orthorhombic selenium dioxide (space group #26) by PBE0 -> calculated minimum vertical band gap 6.226 eV, median energy of optical excitations 9.462 eV
hexagonal tungsten disulfide (space group #187) by LC-ωPBE -> calculated minimum vertical band gap 6.336 eV [experimental value: WS2 (P63/mmc): smallest direct gap 1.97 eV (roughly, as the A exciton's energy, at an unstated temperature, by spectroscopic ellipsometry, on exfoliated multilayer flakes)]
trigonal RaSb2O6 (space group #162) by DFT-r2SCAN -> calculated minimum vertical band gap 3.663 eV
hexagonal magnesium telluride (space group #194), under 4 GPa pressure by DFT-PBEsol -> calculated minimum vertical band gap 0.669 eV [experimental value: MgTe (F-43m) at ambient pressure: band gap 3.5 eV (quoted in the Experimental column of Table 1)]
Xe (space group P63/mmc) by HSE06+D3 -> calculated minimum vertical band gap 7.382 eV, directionally averaged hole effective mass (harmonic mean) 2.216 mₑ [experimental value: Xe (solid, Fm-3m): band gap 9.28 eV (exciton absorption spectrum)]
scheelite-type yttrium orthovanadate, under 1.5 GPa pressure by DFT-HSE06 -> calculated minimum vertical band gap 4.495 eV [experimental value: YVO4 (I41/amd) at ambient pressure: band gap 3.7 eV (host lattice of activated phosphor)]
monoclinic KO3Cl (space group #11) by rev-vdW-DF2 -> calculated minimum vertical band gap 5.414 eV [experimental value: band gap 8.0 eV (reflection and photoemission yield spectra)]
kyanite (Al2SiO5), uniaxial strain ∥ [100]: -1.6% by DFT-r2SCAN -> calculated minimum vertical band gap 6.850 eV [experimental value: unstrained Al2SiO5 (kyanite, P-1): band gap 9.4 eV (300 K, normal-incidence specular reflectance)]